First-principles data

According to HSE06@PBE, chalcopyrite MgSiN₂ (+0.5% strain applied along the [001] axis) has a calculated smallest direct gap of 4.989 eV. In experiments on MgSiN2 (Pna21), the smallest direct gap is 6.35 eV (film, optical transmittance). At the HSE06 level, In4Al2P5As (Pmm2) shows a calculated smallest direct gap of 1.964 eV. At the GGA-PBEsol level, SrPbTi₂O₆ (No. 121) (at a pressure of 16 GPa) shows a calculated smallest direct gap of 1.789 eV. According to r2SCANh, ScGe₂SbSe₅ (No. 156) (-0.75% biaxial strain parallel to (0001)) has a calculated smallest direct gap of 1.187 eV. According to HSE06@PBE, BaPbZr₂O₆ (No. 38) has a calculated smallest direct gap of 5.117 eV. At the HSE06 level, Pb2ZrTiO6 (I4mm) shows a calculated smallest direct gap of 3.808 eV. At the HSE06 level, HfGeTiSiO₈ (No. 119) (at a pressure of 20 GPa) shows a calculated smallest direct gap of 3.654 eV. At the GW (G₀W₀@PBE) level, GeSiO₄ (No. 65) (at a pressure of 4 GPa) shows a calculated smallest direct gap of 5.320 eV. At the GGA-PBE level, Sn₃GeO₈ (No. 12) (+3% biaxial strain parallel to (001)) shows a calculated smallest direct gap of 0.653 eV. According to r2SCAN+D3(BJ), Sn2SSe3 (P-3m1) (P-3m1 order with 25% unlike pairs) has a calculated smallest direct gap of 1.196 eV. At the HSE06@PBE level, InGa₃P₃As (No. 8) (-2% biaxial strain parallel to (001)) shows a calculated smallest direct gap of 1.758 eV. At the LAK level, Si₂CGe (No. 115) (uniaxial ε_[110] = +2%, ε⊥ = 0) shows a calculated smallest direct gap of 0.293 eV. According to GGA-PBEsol, La₄O₃Se₃ (No. 10) (with the lattice vectors of La₄O₃S₃) has a calculated smallest direct gap of 0.271 eV. At the GLLB-SC level, InGa3O6 (R3) (+2% biaxial strain in the (0001) plane) shows a calculated smallest direct gap of 4.279 eV. In the lab, In0.5Ga1.5O3 (alloy, monoclinic beta-Ga2O3 type (dominant), C2/m) shows a band gap of 4.55 eV (film). According to LDA, AlF₃ (No. 221) (+2% biaxial strain parallel to (001)) has a calculated smallest direct gap of 8.072 eV. As measured, unstrained AlF3 (R-3c) has a band gap of 11.0 eV (approximate value). At the GGA-PBEsol level, Zn₄GeS₆ (No. 9) (with the lattice vectors of Zn₄SiS₆) shows a calculated smallest direct gap of 1.218 eV.